Q: What does GGA-PBEsol give for LaZnPt4 (space group Cmmm)?
A: The volume per atom is 17.9 Å³ per atom.

Q: What does GGA-PBEsol give for orthorhombic palladium nickel germanide (PdNiGe2) (space group Pmn21)?
A: The volume per atom is 14.5 Å³ per atom.

Task: estimate the MACE-MPA-0 (machine-learned potential) result for hexagonal strontium titanium telluride (SrTiTe3) (space group P63/mmc).
Answer: volume per atom 30.4 Å³ per atom

Task: estimate the PET-MAD-S 1.6+D3(BJ) (machine-learned potential) result for monoclinic Hf2TiSi3C6 (space group Cm).
Answer: volume per atom 12.5 Å³ per atom

Task: estimate the GGA-PBE result for orthorhombic Fe-Co-Pt-Ni compound Fe3CoPtNi (space group Amm2).
Answer: volume per atom 12.3 Å³ per atom

Task: estimate the PET-OMat-S (machine-learned potential) result for orthorhombic Mn-Fe compound MnFe3 (space group Cmmm).
Answer: volume per atom 11.3 Å³ per atom

Task: estimate the GGA-PBEsol result for zinc-blende ZnS (space group F-43m).
Answer: volume per atom 19.2 Å³ per atom
As measured, ZnS (F-43m) has a volume of 19.84 Å³/atom (diffraction).

Q: What does GGA-PBE give for monoclinic In5GaPSb4As (space group Cm)?
A: The volume per atom is 32.4 Å³ per atom.

Task: estimate the rVV10 result for β-lead monoxide.
Answer: volume per atom 20.0 Å³ per atom
Experiment gives it a volume of 19.30 Å³/atom (diffraction).

Task: estimate the GGA-PBE result for tetragonal titanium aluminum indium nitride (Ti6AlInN2) (space group P4/mmm).
Answer: volume per atom 14.5 Å³ per atom

Q: What does GGA-PBEsol give for monoclinic tantalum niobium oxide (Ta3NbO10) (space group Cm)?
A: The volume per atom is 13.8 Å³ per atom.

Q: What does GGA-PBEsol give for orthorhombic lithium gallium sulfide?
A: The volume per atom is 20.2 Å³ per atom.
Experimentally, LiGaS2 (Pna21) has a volume of 19.90 Å³/atom (diffraction).